Task: estimate the DFT-r2SCAN result for BaCaPd4Sb4 (I4/mmm).
Answer: computed energy band gap 0.0 eV

Task: estimate the PBEsol0 result for Cd4HgS5 (I-4m2, #119).
Answer: computed energy band gap 2.0 eV

Q: What does B3LYP give for Li3VO4 (Pnma) (+1.5% uniaxial strain along [001])?
A: The computed energy band gap is 5.8 eV.
Experimentally, unstrained Li3VO4 (Pmn21) has an optical gap of 3.87 eV (single crystal, UV-visible transmission edge).

Task: estimate the HSE06@PBE result for hexagonal WO3 (P6/mmm) (-1.6% uniaxial strain along [0001]).
Answer: computed energy band gap 2.3 eV
When WO3 (hexagonal, P6/mmm) is measured, the band gap is 2.74 eV (nanostructure, UV-vis diffuse reflectance).

Q: What does DFT-PBE give for VMnAl2B2 (Amm2, #38)?
A: The computed energy band gap is 0.0 eV.

Q: What does DFT-PBE give for Al3Ta3N8 (P-6, #174) (at 15 GPa)?
A: The computed energy band gap is 0.7 eV.

Q: What does SCAN give for ZnGeNAs (P3m1, #156) (at 5 GPa)?
A: The computed energy band gap is 0.0 eV.

Task: estimate the DFT-PBE result for Ti2Ru3RhAl2 (P4/mmm, #123) ((001)-plane biaxial strain: +2%).
Answer: computed energy band gap 0.0 eV

Q: What does PBE0 give for matlockite (PbFCl) (P4/nmm, #129)?
A: The computed energy band gap is 5.3 eV.
Measurements on it find an optical gap of 4.59 eV (single crystal, transmission edge).

Q: What does DFT-PBE give for ZrTiN2 (P4/mmm, #123) (uniaxially strained by +3% along [001], zero transverse strain)?
A: The computed energy band gap is 0.0 eV.

Task: estimate the DFT-PBEsol result for GaAl2As3 (P3m1, #156) (under uniaxial strain of +1.6% in the [1-100] direction).
Answer: computed energy band gap 0.9 eV

Task: estimate the HSE06@PBE result for PbSrZrSnO6 (P4/mmm, #123) (at 5 GPa).
Answer: computed energy band gap 4.0 eV